First-principles data

When monoclinic ordered NbAs₀.₃₇₅P₀.₆₂₅ (Cm) is calculated with DFT-r2SCAN (remark: doubtful: the average over energy may be far from the value at the Fermi level itself, and can even change the other way), the density of states within about 0.4 eV of the Fermi level is 0.243 states/eV per atom. We ran DFT-PBE on MnTe (Cmcm) (-1.2% uniaxial strain along [010]) and found that its density of states within about 0.4 eV of the Fermi level is 0.545 states/eV per atom and its largest spin moment on one atom is 4.166 μB. As measured, unstrained MnTe (P63/mmc) has an ordered moment of 4.35 μB (single crystal, for Mn, single-crystal neutron diffraction at 90 K). We ran DFT-r2SCAN on orthorhombic Nb₃VO₈ (Cmmm) (+2.4% uniaxial strain along [001]) and found that its density of states within about 0.4 eV of the Fermi level is 0.300 states/eV per atom, its spin polarisation near the Fermi level is 74.35 %, its largest spin moment on one atom is 2.238 μB, its energy relative to the unstrained cell is 5.202 meV/atom and its uniaxial stress, positive in tension is 6.182 GPa. When rhombohedral Ba₂Au₃Sb₃O₈ (R32) (at 7.5 GPa) is calculated with revTPSS, the density of states within about 0.4 eV of the Fermi level is 0.345 states/eV per atom. When monoclinic Sn₃PbGe₄Si₄ (Cm) (-0.5% uniaxial strain along [010]) is calculated with vdW-DF-C09, the density of states within about 0.4 eV of the Fermi level is 0.059 states/eV per atom. When cubic Cd₂As₂O₇ (Fd-3m) is calculated with DFT-PBEsol, the density of states within about 0.4 eV of the Fermi level is 0.085 states/eV per atom. We ran BLYP on hexagonal Mg₁₄AlSb (P-6m2) (-2.4% biaxial strain in the (10-10) plane) (remark: doubtful) and found that its density of states within about 0.4 eV of the Fermi level is 0.376 states/eV per atom and its energy relative to the unstrained cell is 4.700 meV/atom. We ran DFT-r2SCAN on rhombohedral Ta₅V₂C₆Si (R3m) (+2% biaxial strain in the (0001) plane) and found that its density of states within about 0.4 eV of the Fermi level is 0.459 states/eV per atom, its energy relative to the unstrained cell is 14.60 meV/atom and its mean in-plane stress, positive in tension is 9.992 GPa. We ran PBE+D3 on trigonal ordered SnS₀.₂₅Se₁.₂₅Te₀.₅ (P3m1) (+1% biaxial strain in the (0001) plane) and found that its density of states within about 0.4 eV of the Fermi level is 0.277 states/eV per atom and its mean in-plane stress, positive in tension is 0.807 GPa. When trigonal ordered Hf₀.₂₅Zr₀.₇₅N (P-3m1) (at 8 GPa) is calculated with r2SCAN+rVV10, the density of states within about 0.4 eV of the Fermi level is 0.242 states/eV per atom. When ferberite (FeWO₄) (+2% uniaxial strain along [001]) is calculated with DFT-PBE (remark: doubtful), the density of states within about 0.4 eV of the Fermi level is 0.468 states/eV per atom and the spin polarisation near the Fermi level is -99.60 %. When monoclinic NbPt₃SSe₇ (Pm) is calculated with r2SCAN+D3(BJ)-ATM (remark: doubtful: it relaxed to a cell whose proportions differ from the given one's by over 8%), the density of states within about 0.4 eV of the Fermi level is 0.282 states/eV per atom.